1. NaLiReI$_{6}$ in P312: BEEF-vdW (remark: not the ground state; doubtful) directional harmonic mean hole mass ⟨1/m$_{h}$*⟩⁻¹ 1.343 m_e
2. rhombohedral BiFeO3 in R3c, P substituting for Fe, 1 in 6: vdW-DF-C09 (remark: doubtful: the moment doesn't fit the electron count, so bands are partly filled on this k-mesh) total spin moment per cell 3.437 μB, highest spin moment of any atom 3.721 μB
3. Mg$_{2}$Cd$_{2}$Se$_{3}$Te in C2, point defect S$_\text{Se}$ (site 2 of 2), sublattice concentration 1/12: HISS calculated widest band gap in the vicinity of the Fermi level 2.781 eV, calculated gap between the highest occupied and lowest unoccupied levels 2.781 eV
4. Rh2Sn3 in P63/mmc, (11-20) surface, 8.3 Å film: HSE12s workfunction 4.51 eV
5. Au3Sb2 in Ibam, (010) surface, 11.3 Å film: r²SCAN mean NN distance 2.741 Å, extent of the slab's atomic coordinates along the surface normal 8.937 Å, minimum interatomic distance 2.685 Å
6. MgCd$_{3}$Zn$_{2}$Se$_{6}$ in P3m1, point defect Zn$_\text{Cd}^{0}$ (site 1 of 3), supercell size: 48 atoms, reference: pure elements: optPBE-vdW (remark: doubtful: it includes the strain energy of another functional's geometry) formation energy E$_{f}$ -0.36 eV
7. digallium triselenide in C2/m, 2D form, 1-layer: HSE06+D3(BJ) electron affinity (EA) 3.61 eV
8. Zr$_{4}$NbCN$_{4}$ in Cm: r2SCAN+SOC density of states within about 0.4 eV of the Fermi energy 0.344 states/eV per atom
9. Hf$_{3}$Zr$_{2}$S$_{5}$Se$_{5}$ in Cm, 2D form, 2-layer-thick film: r2SCAN+rVV10 electron affinity (EA) 5.16 eV
10. Ta$_{6}$CrRu(1 0 0) slab in I4/mmm, thickness t = 8.9 Å: vdW-DF-cx calculated energy band gap 0.00 eV
11. Sr2CaMoO6 in P21/c, Lu substituting for Sr, 1 in 8: HSE06 calculated widest band gap in the vicinity of the Fermi level 2.831 eV, calculated gap between the highest occupied and lowest unoccupied levels 0.201 eV, total spin moment per cell 1 μB, highest spin moment of any atom 0.539 μB; vs observed: undoped Sr2CaMoO6 (P21/c): band gap = 2.7 eV (powder, diffuse reflectance)
12. Zr$_{6}$N$_{6}$Te$_{2}$S in P$\bar{3}$1m: PET-OMAD-S (machine-learned potential) (remark: doubtful: the cell and its end members may not have kept one structure) mixing energy relative to Zr$_{2}$N$_{2}$Te and Zr$_{2}$N$_{2}$S in the P$\bar{3}$m1 structure 39.45 meV per atom
13. MnPt3O6 in Cmmm: LDA (remark: not the ground state; doubtful: the moment doesn't fit the electron count, so bands are partly filled on this k-mesh) highest spin moment of any atom 4.396 μB
14. TiNbMo$_{4}$Ru$_{2}$(11$\bar{2}$0) slab in R$\bar{3}$m, thickness t = 4.4 Å: HISS density of states within about 0.2 eV of the Fermi energy 0.667 states/eV per atom
15. BaRuRhP$_{2}$ in I$\bar{4}$m2, point defect Vac$_\text{Ru}^{0}$, supercell size: 25 atoms, reference: pure elements: PET-OMAD-S (machine-learned potential) formation energy E$_{f}$ 2.10 eV
16. NaPrTiO$_{4}$ in P4/nmm: r²SCAN mean atomic volume 12.9 Å³/atom